First-principles data

According to PET-OMat-S (machine-learned potential), CrSc<sub>3</sub>N<sub>4</sub> (P2/c, #13) (remark: not the ground state) has a V/N of 10.8 Å^3/atom.
According to vdW-DF3-opt2, 2H-BaNiO3 (P63/mmc) has a V/N of 13.2 Å^3/atom. In the lab, it shows a volume of 13.20 Å³/atom (diffraction).